Simulation summary

According to PET-MAD-S 1.6 (machine-learned potential), niobium gallium carbide MAX phase has a volume of 14.5 Å³ per atom.
At the r²SCAN level, a neutral In interstitial in Co3In2O8 [C2/m] (26-atom cell, from the pure elements) (remark: doubtful: a label or description may not fit the structure that was computed) shows a defect formation energy of 1.33 eV.
At the r²SCAN level, antifluorite magnesium silicide shows an optical transition energy (median) of 3.207 eV.
According to GGA-PBEsol, Cd5S3Se2 [No. 5] has a computed widest band gap in the vicinity of the Fermi level of 0.767 eV and a computed energy of the lowest unoccupied state relative to the highest occupied state of 0.767 eV.
At the r2SCAN+SOC level, a (100) slab of HfAu4Ga [No. 65] (7.3 Å film) shows a vacuum work function of 4.82 eV.
At the optB88-vdW level, an Ag substitutional on W (AgW) in MnP-type tungsten phosphide [No. 62] (1 in 16) (remark: doubtful: it includes the strain energy of another functional's geometry) shows a substitution energy of 1.95 eV.
At the BLYP level, a neutral B interstitial (B(i)) in Sc4Si3 [No. 220] (28-atom cell, Si-rich) (remark: doubtful: it includes the strain energy of another functional's geometry) shows a defect formation energy of 1.12 eV.
According to GGA-PBEsol, neutral antisite Pd on the Al sublattice (PdAl) in Pd4In3Al [No. 123] (32-atom cell, from the pure elements) (remark: doubtful) has a defect formation energy of 1.32 eV.
As measured, Sr2TiO4 (I4/mmm) has a band gap of 3.52 eV (powder, 295 K, diffuse reflectance). At the LDA level, Ruddlesden-Popper Sr2TiO4 [I4/mmm] shows a computed widest band gap in the vicinity of the Fermi level of 1.917 eV and a computed energy of the lowest unoccupied state relative to the highest occupied state of 1.917 eV.
According to HSE06+D3, an atomically thin sheet of ZrSHCl [No. 160] (2 layers) has a vertical distance between the top and bottom atoms of 10.01 Å and a mean interlayer d-spacing of 6.634 Å.
According to PBEsol+DMFT, a (100) slab of YFe2GeP [No. 107] (3.9 Å film) has a largest local d moment surviving at long times in the paramagnet of 1.145 Bohr magnetons, a highest instantaneous on-site magnetic moment of the d electrons of 1.975 Bohr magnetons and a quasiparticle mass enhancement factor m*/m_b of 2.709.
At the r2SCAN+D3(BJ)-ATM level, a neutral B vacancy (site 1 of 5) in Al3B5N5P3 [Cm] (32-atom cell) (remark: doubtful: the cell, or its vacuum, may be too small for this result) shows a total spin magnetic moment of the cell of 0.500 Bohr magnetons and a highest spin moment of any atom of 0.153 Bohr magnetons.
According to r²SCAN, a (010) slab of MgF2 (magnesium fluoride) [No. 60] (11.1 Å film) has a CBM depth below vacuum of 1.55 eV.
At the OFR2 level, a neutral missing Sn atom (VSn) in CaCu3Sn4O12 [No. 204] (40-atom cell) shows a total spin magnetic moment of the cell of 1.999 Bohr magnetons and a highest spin moment of any atom of 0.192 Bohr magnetons.
According to optPBE-vdW, Zr2TiSnS2Se6 [No. 1] (remark: doubtful: it includes the strain energy of another functional's geometry) has a formation energy of -1.09 eV/atom.
According to r²SCAN, a (11-20) slab of PtPdNi2 [No. 166] (5.3 Å film) has a D(E) averaged from about 0.2 eV below to about 0.2 eV above E_F of 0.638 states/eV per atom, a degree of spin polarisation around E_F of -53.08 % and a highest spin moment of any atom of 1.179 Bohr magnetons.